Computed values

When ZrHfRu [I4mm, tetragonal] is calculated with SOGGA, the volume is 18 Å³/atom.

We ran DFT (r2SCAN) on Y3AsS2 [P-3m1] (on the lattice of Sc3AsS2) and found that its mean distance to the nearest neighbour is 2.641 Å and its mean distance from the Y site to its 6 nearest neighbours is 2.651 Å.

When AuCrSe2 [R3m, rhombohedral] is calculated with DFT (PBEsol), the volume is 20 Å³/atom.

We ran DFT (PBEsol) on Zr3Zn [I4/mmm, tetragonal] and found that its resistivity at 300 K is 39 μΩ cm.

When CuBS2 [I-42d] (-0.5% uniaxial strain along [110]) is calculated with DFT (PBEsol), the static dielectric constant is 10.

We ran r2SCAN-L on BaVF6 [R-3m] (remark: doubtful) and found that its electron effective mass is 8.22 m_e.

We ran TM on B4P2AsSb [P-4m2, tetragonal] (-1.5% uniaxial strain along [001]) and found that its volume is 13 Å³/atom.

We ran rVV10 on H4GeNCl3 [R3] (remark: doubtful: it relaxed to a cell whose proportions differ from the given one's by over 8%; without LO-TO splitting) and found that its highest zone-center phonon is 3279 cm-1.

We ran PET-OMat-S (machine-learned potential) on Sc3Ru2Ni [Cmmm, orthorhombic] and found that its volume is 16 Å³/atom.

We ran DFT (PBEsol) on AuCoP [F-43m, cubic] and found that its volume is 14 Å³/atom.

We ran DFT (r2SCAN) on CdTlGaSe2Te2 [C2] (on the lattice of CdInGaSe2Te2) and found that its mean distance to the nearest neighbour is 2.555 Å and its mean distance from the Tl site to its 4 nearest neighbours is 2.775 Å.

When Ti2HfZn [I4/mmm, tetragonal] is calculated with DFT (LDA), the volume is 16 Å³/atom.

We ran MACE-MPA-0 (machine-learned potential) on NaIn3P2Se2 [P-4m2] and found that its bulk modulus is 38 GPa.

When AgZnAsS4 [I-4, tetragonal] is calculated with DFT (PBEsol), the volume is 21 Å³/atom.

We ran hybrid DFT (HSE06) on Ca3Sc2O6 [I4/mmm, tetragonal] and found that its formation energy is -3.2 eV/atom.

When Zr2N2Se [P63/mmc, hexagonal] (+0.5% biaxial strain in the (0001) plane) is calculated with DFT (r2SCAN), the volume is 15 Å³/atom.

When CsMgAgTe2 [I-4m2, tetragonal] is calculated with DFT (r2SCAN), the volume is 34 Å³/atom.

We ran PBEsol+DMFT on BaMnSO [P21/m, monoclinic] and found that its largest lasting moment of a d shell in the paramagnet is 4.675 μB and its largest instantaneous moment of a d shell is 4.709 μB.

We ran DFT (PBEsol) on BaScHg2Al2 [P-3m1] and found that its bulk modulus is 58 GPa.

We ran RS-DDH on PbGaAlSe4 [P4/nbm, tetragonal] and found that its theoretical band gap is 1.9 eV.

We ran DFT (PBEsol) on La2Cu4ZnHg3 [C222, orthorhombic] and found that its mean distance from Hg to its 4 nearest neighbours is 2.684 Å.

We ran vdW-DF-cx on Au2Cu3In [P-6m2, hexagonal] (on the lattice of Au2Ag3In) (remark: doubtful: a control may not isolate what it is meant to, or may not be quite as described) and found that its density of states within about 0.2 eV of the Fermi level is 0.322 states/eV per atom.

When Ba3Ca [Fm-3m] is calculated with DFT (PBEsol), the resistivity at 300 K is 102 μΩ cm.

When TiSiC2 [P-4m2] (-1% uniaxial strain along [110]) is calculated with DFT (r2SCAN), the volume is 12 Å³/atom.

When K2SrMg2S4 [C2/m] is calculated with hybrid DFT (HSE06), the theoretical smallest direct gap is 3.634 eV.

When Sc2CO [R-3m, rhombohedral] is calculated with DFT (r2SCAN), the formation energy is -2.1 eV/atom.

When Ni2Cd3 [P-3m1, trigonal] is calculated with DFT (PBEsol), the bulk modulus is 102 GPa.

We ran HSE06+D3 on HgI2 [Cmc21, orthorhombic] (at 1 GPa) and found that its volume is 38 Å³/atom. In the lab, HgI2 (Cmc21) at ambient pressure shows a volume of 40.75 Å³/atom (diffraction).

When Mg2LuAs2 [P-3m1, trigonal] is calculated with DFT (PBEsol), the density of states within about 0.2 eV of the Fermi level is 0.339 states/eV per atom, the shear modulus (Hill average) is 35.17 GPa, the Young's modulus (Hill average) is 90.27 GPa, the elastic constant C11 is 103.5 GPa, the elastic constant C12 is 52.64 GPa and the elastic constant C13 is 50.19 GPa.

When MgSnF6 [Fm-3m, cubic] (at 16 GPa) is calculated with hybrid DFT (HSE06), the theoretical band gap is 8.5 eV.

We ran r2SCAN+rVV10 on Cu3In [I4/mmm, tetragonal] and found that its formation energy is 0.0 eV/atom.

When CaF2-type NiSi2 (+2% uniaxial strain along [110]) is calculated with DFT (PBEsol), the lowest optical phonon at the zone centre (negative if imaginary) is 297.7 cm⁻¹, the electron-phonon coupling constant λ is 0.273 and the electrons' mean free path at 300 K is 13.31 nm.